In₃Te₄ [R-3m, no. 166], +1.6% [1-100] uniaxial strain / rVV10 / volume per atom 33 Å³ per atom
AlGaMn [P4₂/mmc, no. 131] / AM05 / volume per atom 15 Å³ per atom
HgCdMgS₃ [C222₁, no. 20] / rMS-RPBEl / volume per atom 25 Å³ per atom
ordered In₀.₄Ga₀.₄Al₀.₂Sb [C222, no. 21] / PET-OMat-S+D3(BJ) (machine-learned potential) / volume per atom 31 Å³ per atom
In2Ga2NAs3 [P3m1] / DFT (r2SCAN) / volume per atom 23 Å³ per atom
Cd₄OS₃ [Pmn2₁, no. 31] / DFT (PBEsol) / volume per atom 22 Å³ per atom
CuLiRbAs [P2₁/m, no. 11], +2% (001) biaxial strain / DFT (PBEsol) / volume per atom 26 Å³ per atom
AlAg₅NiRu [Pmm2, no. 25] / SevenNet-l3i5 (machine-learned potential) / volume per atom 16 Å³ per atom
4H-ZnS [P6₃mc, no. 186], -1% [1-100] uniaxial strain / hybrid DFT (HSE06) / volume per atom 20 Å³ per atom [expt.: unstrained ZnS (4-layer polytype, P63mc): volume 19.81 Å³/atom (diffraction)]
antifluorite Rb2O [Fm-3m], at 1.5 GPa / SCAN / volume per atom 24 Å³ per atom [expt.: Rb2O (Fm-3m) at ambient pressure: volume 25.52 Å³/atom (diffraction)]
FeOsLa₂Si₄ [Amm2, no. 38] / PET-OMat-S (machine-learned potential) / volume per atom 19 Å³ per atom
TiCdO₃ [Pnma, no. 62], +0.8% [001] uniaxial strain / PET-OMAD-S (machine-learned potential) / volume per atom 11 Å³ per atom [expt.: unstrained TiCdO3 (Pna21): volume 11.03 Å³/atom (diffraction)]
ordered ZrSe₁.₆Te₀.₄ [P3m1, no. 156] / rev-vdW-DF2 / volume per atom 26 Å³ per atom
Cd2Zn3Ga3 [R32] / PET-OMAD-S (machine-learned potential) / volume per atom 18 Å³ per atom
ZrSi₄C₅ [P3m1, no. 156] / GFN1-xTB (tight binding) / volume per atom 12 Å³ per atom
In₃B₃P₂Sb₃As [P1, no. 1] / DFT (r2SCAN) / volume per atom 22 Å³ per atom
ordered ScLiTe₁.₇₅Se₀.₂₅ [R3m, no. 160] / PET-OMAD-S (machine-learned potential) / volume per atom 25 Å³ per atom
Zn₃Pb₂SeTe₄ [I4mm, no. 107] / MACE-MPA-0 (machine-learned potential) / volume per atom 29 Å³ per atom
InBiSe2 [R3m], R3m order with 40% unlike pairs / DFT (PBEsol) / volume per atom 28 Å³ per atom
C₁₄H₈S₆ [P2₁/c, no. 14] / PET-OMat-S+D3(BJ) (machine-learned potential) / volume per atom 13 Å³ per atom [expt.: volume 13.42 Å³/atom (298 K, diffraction)]
ordered In₁.₂₅Ga₀.₇₅NAs [R3m, no. 160] / DFT (r2SCAN) / volume per atom 20 Å³ per atom
C₆H₄N₂O [P2₁/c, no. 14] / HSE06+D3 / volume per atom 10 Å³ per atom [expt.: volume 10.66 Å³/atom (295 K, diffraction)]
InGeTe₄ [Cmc2₁, no. 36], at 1.5 GPa / r2SCAN+rVV10 / volume per atom 28 Å³ per atom
Mn5Pd [Pmmm] / SevenNet-l3i5 (machine-learned potential) / volume per atom 12 Å³ per atom